First-principles data

Within HSE06, ordered Hg0.5Zn0.5Se (P63mc) is found to have a calculated energy gap of 0.42 eV.

Within PBE, ZnMn2O4 (Imma) is found to have a longest O–neighbour distance in the first coordination sphere of 2.204 angstrom.

In experiments on unstrained MnBi2Te4 (R-3m), the volume is 31.69 Å³/atom (diffraction). MnBi2Te4 (R-3m) (uniaxially strained by -3% along [11-20]) was studied in LDA, where its atomic volume equals 29.8 Å^3/atom.

In experiments on Bi2Sn2O7 (phase not stated), the optical gap is 2.75 eV (Tauc plot, hydrothermal powder, UV-vis diffuse reflectance). Within WC, gamma-Bi2Sn2O7 is found to have a calculated energy gap of 2.69 eV.

Within PBEsol, AuCuAl4 (Cccm) (uniaxially strained by -2.4% along [100]) is found to have a DOS near EF (about ±0.4 eV) of 0.337 states/eV per atom, an energy difference ΔE with respect to the unstrained lattice of 5.145 meV per atom and a uniaxial normal stress (compression negative) of -4.981 GPa.

Within PBE, InBSb2 (P3m1) is found to have an atomic volume of 26.5 Å^3/atom.

A sheet of PI3 was studied in PW91, where its electron affinity χ equals 3.78 eV.

Within SevenNet-l3i5 (machine-learned potential), ordered GaP0.25As0.25Sb0.5 (P1) (ordering with P1 symmetry, 54% of pairs unlike) is found to have a formation energy from the elements of -0.23 eV per atom.

Within MACE-MPA-0 (machine-learned potential), ordered W0.5Mo0.5 (Cmmm) (uniaxially strained by +1% along [001]) is found to have a lowest optical phonon frequency at Γ (imaginary shown as negative) of 150.3 cm^-1.

Within optB86b-vdW, a sheet of V3SnS8 is found to have a magnetization M of 0.23 μB/atom.

Within PBE+D4, NaCuInS3 (Imm2) (remark: doubtful: the cell isn't fully relaxed) is found to have a calculated energy gap of 0.00 eV.

LaNbInC (P63mc) was studied in PBE, where its atomic volume equals 20.1 Å^3/atom.

Within SevenNet-0 (machine-learned potential), Li2IrOsO6 (R-3) is found to have a stiffness matrix element C44 of 66.15 GPa.

Measurements on unstrained BeCl2 (Ibam) find a volume of 22.58 Å³/atom (diffraction). Within rVV10, α-BeCl2 (biaxially strained by +1.2% in the (001) plane) is found to have an atomic volume of 21.9 Å^3/atom.

Al4NPAs2 (Cm) was studied in r²SCAN (remark: doubtful), where its hole effective mass (harmonic mean over directions) equals 0.463 m_e.

LiBiGe2O6 (P4/mmm) was studied in PBE (remark: without LO-TO splitting), where its highest Γ-point phonon frequency equals 817 cm^-1.

ScIn2GaO6 (R3) (biaxially strained by +3% in the (0001) plane) was studied in PBEsol, where its atomic volume equals 12.1 Å^3/atom.

Within PBEsol, ordered Mg0.5Zn0.5Se (P4/mmm) is found to have an incompressibility of 72 GPa.

Within PBEsol, ZnLi (Pm-3m) is found to have a stiffness matrix element C44 of 51.48 GPa and an isotropic Poisson ratio (VRH) of 0.290.

Pb2HfTiO6 (Fm-3m) was studied in PBE, where its mass density equals 9.104 g/cm^3, its mean nearest-neighbour distance equals 2.168 angstrom and its unit cell dimension a equals 8.131 angstrom.

Within r²SCAN, Sn2SiGe3 (P3m1) is found to have an atomic volume of 26.2 Å^3/atom.

Within r2SCAN+rVV10, MgGe2HfO5 (P3m1) is found to have a hole effective mass (harmonic mean over directions) of 4.286 m_e.

ordered Hf0.5Zr0.5Se2 (P-3m1) (biaxially strained by +1% in the (0001) plane) was studied in HSE06, where its calculated energy gap equals 0.80 eV.

Within LDA, TiCo2Mn (Fm-3m) is found to have a lowest optical phonon frequency at Γ (imaginary shown as negative) of 227.3 cm^-1.

Within revPBE, rhombohedral Sb (R-3m) (remark: doubtful: it includes the strain energy of another functional's geometry) is found to have an energy difference ΔE with respect to the Pm-3m phase of -69.30 meV per atom.

As measured, unstrained La2O3 (Ia-3) has a volume of 18.62 Å³/atom (diffraction). Within PET-OMat-S+D3(BJ) (machine-learned potential), hexagonal La2O3 (P-3m1) (-2.4% biaxial strain in the (0001) plane) is found to have an atomic volume of 15.9 Å^3/atom.

Within AM05, YScGaN3 (P3m1) is found to have an electron effective mass m* of 0.35 m_e.

Within PBE, Zn6GaBi (R-3m) is found to have a formation energy from the elements of 0.12 eV per atom.

Within PBEsol, CdGeAs4P2 (P-6m2) is found to have a mass density of 6.054 g/cm^3, a mean nearest-neighbour distance of 2.603 angstrom, a unit cell dimension a of 3.626 angstrom, a unit cell dimension c of 13.17 angstrom and a mean bond length between the P site and its 3 nearest neighbours of 2.515 angstrom.

TaWCo6 (P-6m2) was studied in r²SCAN, where its mass density equals 13.04 g/cm^3, its mean nearest-neighbour distance equals 2.460 angstrom, its unit cell dimension a equals 5.087 angstrom, its unit cell dimension c equals 4.084 angstrom and its mean bond length between the W site and its 12 nearest neighbours equals 2.544 angstrom.

Within PBE+D3(BJ), ordered WS1.5Se0.5 (P3m1) (pressurized to 3 GPa) is found to have an atomic volume of 17.2 Å^3/atom.

LiDy4FeCd2 (R-3m) was studied in PBE, where its magnetization M equals 2.56 μB/atom.